Simulation summary

HSE06 run on Ca3UN4 (space group I4/mmm) finished: average volume per atom = 14.6 Å³/atom
r²SCAN+U run on K10Co4O9 (space group P1) finished: lowest optical phonon frequency at Γ = 44 cm-1
r²SCAN+rVV10 run on Sc5Sb4Se (space group No. 71) finished: average volume per atom = 24.2 Å³/atom
r²SCAN run on ScZr2N3 (space group No. 71), (1 0 3) surface plane finished: workfunction = 2.01 eV
r²SCANh run on ZnInGaTe4 (space group No. 82) finished: average volume per atom = 32.3 Å³/atom
r²SCAN run on Y3Pd6Zn2 (space group No. 229) finished: density = 8.23 g/cm3, E_compound − E_competing phases = 49 meV per atom, cohesive energy (E_coh) = 4.43 eV atom⁻¹, DOS(EF) = 0.41 per eV per atom
r²SCAN run on GdTiSbO6 (space group P312) finished: average volume per atom = 12.8 Å³/atom
r²SCAN run on ordered Cd0.5Zn0.5S (space group No. 115) finished: r2SCAN-calculated ε_inf = 5.49
HSE06 run on Ba3Ti3O8 (space group No. 12) finished: largest site-resolved magnetic moment = 0.65 μB, saturation magnetisation μ_0M_s = 0.00 T, energy by which FM order is favored over the best competing order = -33 meV per magnetic atom
PBEsol, Reuss's bound at 300 K run on Th3P4-type Nd3Te4 finished: PBEsol Reuss bulk modulus KR at room temperature = 57.7 GPa
r²SCAN+rVV10 run on YNb2O6 (space group No. 12) finished: shear modulus = 57 GPa, Young's modulus E = 150 GPa
r²SCAN+rVV10 run on half-Heusler ZrCoBi finished: density = 10.18 g/cm3, E_compound − E_competing phases = -86 meV per atom, cohesive energy (E_coh) = 4.91 eV atom⁻¹
r²SCAN run on ScZrOs2 (space group Fm-3m) finished: maximum zone-center phonon frequency without the nonanalytic correction = 274 cm-1, wavenumber of the softest optical phonon = 138 cm-1, RMS phonon frequency = 180 cm-1
AMSET without the carriers' screening of phonons (r²SCAN's bands fitted to HSE06's, with spin-orbit coupling) run on Sr2GaGeP (space group No. 11) finished: POP share of the total hole scattering rate at 600 K (pure crystal) = 96 %, p-type power factor anisotropy at 600 K (AMSET, best-axis peak over worst-axis value at the same doping) = 26.3, peak thermoelectric power factor (PF) for holes along the most favorable axis calculated with AMSET at 600 K = 27.1 μW/(cm K²), AMSET electrical conductivity at 600 K for a hole concentration of 10¹⁹ cm⁻³ = 110 S/cm, AMSET-calculated mobility at 600 K for a hole concentration of 10¹⁹ cm⁻³ = 68 cm2/V·s
r²SCAN+rVV10 run on Hg2In5Te2 (space group No. 64), (0 2 1) surface plane finished: surface energy per unit area = 0.47 J m-2
r²SCAN, from the optical spectrum run on FeB-type HfSi, wavelength: 633, thickness: 10 finished: intraband plasma frequency = 2.99 eV
r²SCAN+rVV10 run on paraelectric Sn2P2S6, (0 2 1) surface plane finished: surface energy per unit area = 0.28 J m-2
HSE06+D3 run on CaGe2O3 (space group Pnma) finished: enthalpy of formation = -1.85 eV atom⁻¹
r²SCAN run on ordered Sr0.75Ca0.25S (space group No. 65) finished: density = 3.38 g/cm3, E_compound − E_competing phases = 14 meV per atom, cohesive energy (E_coh) = 4.86 eV atom⁻¹
HSEsol run on CuAu-ordered InAlAs2 (space group P-4m2) finished: calculated lowest direct bandgap = 1.53 eV, calculated Eg^SOC = 1.42 eV, density = 4.86 g/cm3, E_compound − E_competing phases = 11 meV per atom
PBE0 run on CaTiSiO5 (space group No. 15) finished: calculated lowest direct bandgap = 5.60 eV, density = 3.54 g/cm3, E_compound − E_competing phases = -17 meV per atom [experimental value: density = 3.53 g/cm³ (titanite, calculated from X-ray cell)]
r²SCAN run on V2SnC MAX phase, (10-11) surface plane finished: surface energy per unit area = 1.70 J m-2
r²SCAN run on In7Te10 (space group No. 155), (02-21) surface plane finished: surface energy per unit area = 0.29 J m-2
G0W0 from r²SCAN run on orthorhombic SnSe (space group No. 62) finished: onset energy of fast electron-initiated impact ionization (G0W0) = 4.22 eV, calculated Eg (G0W0, as used in the ionization rates) = 1.28 eV, G0W0 onset energy for rapid impact ionization by hot holes = 3.8 eV, G0W0 electron lifetime at 15 eV above the CBM = 0.47 fs [experimental value: band gap = 0.88 eV (polycrystal, 95% dense, UV-Vis-NIR reflectance)]
r²SCAN+rVV10 run on K2Te3 (space group No. 36), (2 2 1) surface plane finished: surface energy per unit area = 0.30 J m-2
isotropic Eliashberg theory in r²SCAN run on C15 CaPt2 (space group Fd-3m) finished: r2SCAN-based critical temperature within the isotropic Migdal–Eliashberg formalism = 0.8 K
r²SCAN run on CaRh2Si (space group Pnma) finished: density = 6.87 g/cm3, E_compound − E_competing phases = 116 meV per atom, cohesive energy (E_coh) = 5.15 eV atom⁻¹, DOS(EF) = 0.42 per eV per atom
r²SCAN run on Li2MnPt9 (space group P4/mmm) finished: calculated Eg = 0.00 eV
r²SCAN run on LuMn6AlGe5 (space group No. 183), (10-10) surface plane finished: surface energy per unit area = 1.41 J m-2
r²SCAN+D4 run on alpha-P4S4 finished: net magnetization = 0.00 μ_B/atom
Boltzmann equation in r²SCAN run on CdSc2S4 (space group No. 227) finished: ratio of coherence conductivity κc to total lattice thermal conductivity κL at room temperature (BTE with the r2SCAN functional) = 5.09 %, ratio of maximum to minimum directional lattice thermal conductivity at room temperature from the Boltzmann transport equation with the r2SCAN functional = 1.00, lattice thermal conductivity along the least conductive direction at room temperature (BTE, r2SCAN) = 6.78 W m⁻¹ K⁻¹, ⟨Γ/ω⟩ (phonon BTE, r2SCAN, 300 K) = 1.52 %, r2SCAN BTE lattice thermal conductivity at room temperature, averaged over x, y and z = 6.78 W m⁻¹ K⁻¹, average lattice thermal conductivity at room temperature for a grain size of 20 nm (r2SCAN) = 2.11 W m⁻¹ K⁻¹
r²SCAN+rVV10 run on Sc2InS (space group R-3m) finished: shear modulus = 48 GPa, Young's modulus E = 120 GPa